When tetragonal TbMnSb2 (P4/nmm, no. 129) (-1.2% (001) biaxial strain) is calculated with DFT-r2SCAN, the near-Fermi-level density of states (DOS, window half-width ≈ 0.2 eV) is 1.002 states/eV per atom, the electron spin polarization in an energy window around EF is -44.46 %, the maximum local spin moment is 5.990 μB and the half-trace of the in-plane stress tensor (compression negative) is -1.255 GPa.
We ran MACE-MPA-0 (machine-learned potential) on orthorhombic SrPd3B (Imma, no. 74) (remark: without LO-TO splitting) and found that its highest optical phonon frequency at Γ is 423 cm-1.
We ran SOGGA on tetragonal Ti2Cr2N3 (I4/mmm, no. 139) and found that its volume per atom is 9.4 Å³ per atom.
We ran SevenNet-l3i5 (machine-learned potential) on trigonal IrRu (P-3m1, no. 164) and found that its compression modulus is 337 GPa.
We ran BEEF-vdW on orthorhombic YPtAlGe (Cmcm, no. 63) and found that its volume per atom is 19.7 Å³ per atom.
When La5Sb4As (Immm) is calculated with SevenNet-0 (machine-learned potential), the volume per atom is 33.9 Å³ per atom.
When Ba2SrIrO6 (Fm-3m) is calculated with DFT-PBEsol (remark: doubtful), the volume per atom is 15.4 Å³ per atom. In the lab, Ba2SrIrO6 (R-3m) shows a volume of 15.63 Å³/atom (298 K, diffraction).
When monoclinic FeAuSb4 (P2/m, no. 10) is calculated with optB88-vdW (remark: doubtful: it includes the strain energy of another functional's geometry), the ΔHf is 0.13 eV per atom.